Calculated properties

Calculations on barium monoferrite (BaFe₂O₄) (space group #36) with r2SCAN+U, for one domain at 0 K yield a magnitude of the longitudinal piezoelectric coefficient d_33 along c of 8.6 pC/N.

Calculations on Zn₅OSe₄ (space group #119) with Boltzmann equation in r2SCAN yield a fraction of the phonon thermal conductivity carried by interband tunneling at room temperature (r2SCAN BTE) of 3.61 %, a κ_L,max/κ_L,min (r2SCAN, 300 K) of 1.52, a lattice thermal conductivity along the least conductive direction at room temperature (r2SCAN) of 4.46 W/m-K, a mean relative phonon linewidth at room temperature (r2SCAN) of 2.5 % and an orientation-averaged phonon thermal conductivity at room temperature from r²SCAN Boltzmann transport calculations of 6.00 W/m-K.

Calculations on the (411) surface of V5Si3 (space group I4/mcm) with DFT-r2SCAN yield a WF of 4.28 eV.

With optB86b-vdW, we obtain for YCBr (space group C2/m) an E_form of -1.18 eV per atom.

Calculations on La₄Mg₃Co₂(10-1) surface (space group #10) with DFT-r2SCAN yield a specific surface energy of 0.71 J m-2.

Calculations on CuAuS (space group Pbcm) with DFT-r2SCAN yield a density of 8.03 g/cm3, a signed distance to the hull of all other phases (positive above) of 58 meV/atom and an energy of cohesion of 3.56 eV per atom.

With HSE06, on the structure from r2SCAN+U, of the electrons alone, at long wavelengths, we obtain for Li₅Fe₅Cr₂O₁₂ (space group #5) a refractive index of 2.265 and a birefringence δ of 0.212.

Calculations on Sc₃ZrN₃ (space group #217) with r2SCAN, with independent particles yield a k_film(248 nm) of 1.18 and a real part of the film's complex refractive index at 248 nm of 2.20.

With HSE06 with spin-orbit coupling where it matters, at 300 K, we obtain for ordered InSe₀.₇₅S₀.₂₅ (space group #160) (carriers: electrons) an n-type DOS effective mass m_d* at the HSE06 level of 0.14 m₀.

Calculations on ordered RuSe₀.₅S₁.₅ (space group #4) with r2SCAN+rVV10 yield a calculated VBM–CBM gap of 0.68 eV.

Calculations on LiCuIn₂Se₄ (space group #82) with DFT-r2SCAN yield a net magnetization of 0.00 μ_B/atom.

With DFT-HSE06, we obtain for YTiSbO₆ (space group #149) a net magnetization of 0.00 μ_B/atom.

Calculations on SmCuAl (space group #189) with DFT-r2SCAN yield a middle principal plasma frequency normalised by the highest of 0.72, a flat-surface solar absorptance of 43 %, a light transmittance τ_v of a layer of thickness 200 nm under daylight illumination of 0.00 %, a plasmonic quality factor −ε_1/ε_2 at 555 nm of 0.03, a 555 nm reflectivity of 54 % and a reflectance contrast between polarisations at 555 nm of 3 points.

Calculations on lithium nickel phosphate (LiNiPO₄) (space group #63) with r2SCAN+U yield a bulk modulus K of 134 GPa. In experiments on LiNiPO4 (Pnma), the bulk modulus is 94 GPa (powder, synchrotron XRD in a diamond anvil cell to 39.7 GPa).

Calculations on MgCdO2 (space group R-3m) with r2SCAN, without spin-orbit coupling, over all directions yield a m_e* of 0.26 m₀.

Calculations on Sc₄GeS₃ (space group #139) with r2SCAN, from the optical spectrum yield an intraband plasma frequency of 4.58 eV.

Calculations on YAu2Si2 (space group I4/mmm) (wavelength: 633, thickness: 10) with DFT-PBEsol yield a volume-normalized absorption cross-section of a small spherical particle in water, averaged over λ = 400–700 nm of 12.6 μm² per μm³, a volume-normalized absorption cross-section of a small spherical particle in water, averaged over λ = 700–1350 nm of 5.7 μm² per μm³ and a ⟨ε_2^inter⟩ (λ = 800–2500 nm) of 26.8.

With Boltzmann equation in the hybrid HSE06, we obtain for CaV₃O₇ (space group #62) (temperature: 300) (remark: without scattering by spins) a HSE06 lattice thermal conductivity κ_lat at room temperature, averaged over x, y and z of 4.98 W/m-K, a lattice thermal conductivity along the least conductive direction at room temperature (BTE, HSE06) of 2.01 W/m-K and an anisotropy factor κ_lat(max)/κ_lat(min) at room temperature from the BTE with the HSE06 hybrid functional of 3.28.

Calculations on NiGa2O4 (space group Imma) with Boltzmann equation in r2SCAN+U yield a relative contribution of phonon coherences to the lattice thermal conductivity at room temperature (BTE, r2SCAN+U) of 1.24 % and an average phonon linewidth-to-frequency ratio at room temperature from the Boltzmann transport equation with r2SCAN+U of 1.05 %.

Calculations on Ba₂SrUO₆ (space group #14) with r2SCANh yield a net magnetization of 0.00 μ_B/atom.

Calculations on Sr₂O(CN₂) (space group #166) with DFT-HSE06 yield a calculated VBM–CBM gap of 4.90 eV.

With DFT-r2SCAN, we obtain for LaCu (space group #62) an average volume per atom of 24.7 Å³ per atom.

Calculations on calcium dioxide (CaO₂) (space group #139) with GW (G₀W₀@r2SCAN) yield a calculated VBM–CBM gap of 6.42 eV.

With DD-r2SCANH with spin-orbit coupling, we obtain for K₂ThS₃ (space group #12) a calculated VBM–CBM gap of 4.86 eV.

With DFT-HSE06, we obtain for RbLiO (space group #62) a frequency of the most intense Raman mode above 50 cm⁻¹ calculated with HSE06 of 522.4 cm-1, a dS/dΩ of the strongest Raman line with ω > 50 cm⁻¹ (HSE06) of 22.8 10⁻⁹ per cm and steradian, a HSE06 Raman efficiency summed over all non-longitudinal modes above 50 cm⁻¹ of 72.7 10⁻⁹ per cm and steradian, an integrated intensity of the strongest Raman mode normalized to the total spectral area, calculated with HSE06 of 31 % and a HSE06 maximum zone-center phonon frequency without the non-analytical term correction of 678 cm-1.

With DFT-r2SCAN, we obtain for the (102) surface of GdFe2Ge2 (space group I4/mmm) a specific surface energy of 1.45 J m-2.

With DFT-r2SCAN, we obtain for disodium metasilicate (Na₂SiO₃) (space group #36) a density of 2.65 g/cm3, a signed distance to the hull of all other phases (positive above) of -46 meV/atom and an energy of cohesion of 5.11 eV per atom. Experimentally, Na2SiO3 (Cmc21) has a density of 2.614 g/cm³.

Calculations on magnesium hexafluorostannate (MgSnF₆) (space group #148) (no spin) with DFT-r2SCAN yield a bulk modulus K of 23 GPa.

With r2SCAN+U, we obtain for Ni2GeO4 (space group Fd-3m) a proportion of the positive part of the thermal expansion coefficient α at room temperature cancelled by phonons with Grüneisen parameter γ < 0, from r2SCAN with a Hubbard U correction of 0.00 % and an average linear thermal expansion coefficient at room temperature from r2SCAN+U in the full quasi-harmonic approximation of 6.1 ppm/K.

Calculations on CdZn4Se4S (space group Imm2) with DFT-HSE06 yield a lattice contribution to the a-axis thermal conductivity at room temperature (HSE06 + BTE) of 11.63 W/m-K, a b-axis lattice thermal conductivity at room temperature (HSE06, phonon BTE) of 8.63 W/m-K, a HSE06 κ_ph(300 K) along the crystallographic c axis from the Peierls–Boltzmann equation of 10.03 W/m-K, a Λ_50 at room temperature (phonon BTE, HSE06) of 194.1 nm, an average lattice thermal conductivity without isotope scattering at room temperature from the Boltzmann transport equation using HSE06 of 10.43 W/m-K and a HSE06-BTE ratio of four-phonon to total scattering for heat-conducting modes at room temperature of 14.0 %.

With the Boltzmann equation for a metal (on r2SCAN's electron-phonon coupling, with PBEsol's spin-orbit correction), we obtain for NaSn₄Te₅ (space group #71) an electronic mean free path ℓ at room temperature from r²SCAN, with any spin–orbit coupling correction included of 3.3 nm, a ρ_ph(300 K) from r2SCAN with any SOC correction of 116.99 uOhm cm, a r2SCAN resistivity of a square wire of width 8 nm at room temperature, including any spin-orbit correction of 87.2 uOhm cm, a Drude transport lifetime τ_tr at room temperature of 5.57 fs, a resistivity anisotropy ρ_max/ρ_min (r2SCAN, with any spin-orbit correction) of 3.56 and a phonon-limited resistivity at room temperature along the most conductive direction (r2SCAN, with any spin-orbit correction) of 67.47 uOhm cm.

With DFT-r2SCAN, we obtain for Al₇BN₈ (space group #8) a κ_L along a at room temperature (BTE, r2SCAN) of 51.18 W/m-K, a κ_lat,b (300 K, BTE, r2SCAN) of 47.60 W/m-K, a c-axis lattice thermal conductivity at room temperature from the Boltzmann transport equation with r2SCAN of 47.37 W/m-K, a mean free path above which phonons carry half of the heat at room temperature (Boltzmann transport, r²SCAN) of 133.2 nm, a r2SCAN-BTE orientationally averaged lattice thermal conductivity at room temperature in the isotopically pure limit of 51.01 W/m-K and a fractional four-phonon contribution to the inverse lifetime of heat-carrying phonons at room temperature from Boltzmann transport theory at the r2SCAN level of 3.0 %.